At the DFT (PBEsol) level, B substituting for C (next to 1 Mo and 3 Si) in WMoSi3C5 (space group R3m) (1 in 20) (remark: doubtful: the average over energy may be far from the value at the Fermi level itself, and can even change the other way) shows an electronic density of states near the Fermi level (within about 0.4 eV) of 0.348 states/eV per atom.
At the DFT (PBEsol) level, La2Zn2In3 (space group P21/m) shows an electronic density of states near the Fermi level (within about 0.4 eV) of 0.511 states/eV per atom.
At the HSE06 hybrid DFT level, the Fe-Mn-Co-Ni compound Fe5MnCoNi5 (space group Cm) (remark: doubtful: it includes the strain energy of another functional's geometry) shows an enthalpy of formation of -0.06 eV/atom.
At the r²SCAN+D4 level, the (010) surface of Zn2SeTe (space group Cm) (10.4 Å film) shows an electron affinity of 3.50 eV.
According to TASK, the V-Pt-Pd compound VPt12Pd3 (space group P4/mmm) has an electronic density of states near the Fermi level (within about 0.4 eV) of 1.264 states/eV per atom.
According to MEAM (force field), the Ti-Ni-Al compound TiNi4Al5 (space group P4/mmm) (remark: doubtful: it relaxed to a cell whose proportions differ from the given one's by over 8%) has an elastic constant C44 of 104.7 GPa, a Poisson's ratio (Hill) of 0.282, a polycrystalline longitudinal sound velocity of 6.958 km/s, an aggregate shear-wave velocity VS of 3.832 km/s and a Debye characteristic temperature from elastic data of 541.5 K.
According to DFT (PBEsol), the (1 1 0) facet of La-Y-In compound LaY3In2 (space group Pmc21) (9.3 Å thick film) has a calculated energy gap of 0.00 eV.
At the DFT (PBEsol) level, the (100) surface of Mn4Co3Ni (space group I4/mmm) (6.0 Å film) shows a net magnetization of 1.98 Bohr magnetons per atom.
According to r2SCAN meta-GGA, CaMnNiP2 (calcium manganese nickel phosphide) (space group I-4m2) (remark: doubtful: it relaxed to a cell whose proportions differ from the given one's by over 8%) has a volume of 15.4 Å^3/atom.
According to HSEsol, the (0 0 1) facet of Rh-Al compound RhAl8 (space group I4/mmm) (7.9 Å thick film) has a calculated energy gap of 0.00 eV.
In the lab, RbH (Fm-3m) shows a band gap of 4.91 eV (powder, optical transmission). At the HSE06 hybrid DFT level, RbH (space group Pm-3m) shows a calculated widest DOS gap near the Fermi level EF of 3.330 eV and a calculated HOMO-LUMO gap of 3.330 eV.
At the PET-OMAD-S (machine-learned potential) level, ordered Ba1.5Sr0.5Ca2Bi2S (space group Amm2) shows a maximum phonon frequency at Γ (simulation cell) of 376.1 1/cm and a mixing energy relative to Sr2Ca2Bi2S and Ba2Ca2Bi2S in the I4/mmm structure of 2.026 meV atom⁻¹.
According to HSE06 hybrid DFT, the (010) surface of Hg3Zn2SeTe4 (space group Imm2) (4.4 Å film) has an electron affinity of 3.42 eV.
According to rMS-RPBEl, the (1 1 0) facet of W-Rh-Pt compound WRh4Pt4 (space group I4/mmm) (11.5 Å thick film) has a workfunction of 4.97 eV.
At the r2SCAN meta-GGA level, PbS2 (lead sulfide) (space group Pa-3) shows a calculated energy gap of 1.03 eV.
At the DFT (PBEsol) level, the (110) surface of Ir3Pt (space group P4/mmm) (3.8 Å film) shows an electronic density of states near the Fermi level (within about 0.2 eV) of 1.823 states/eV per atom.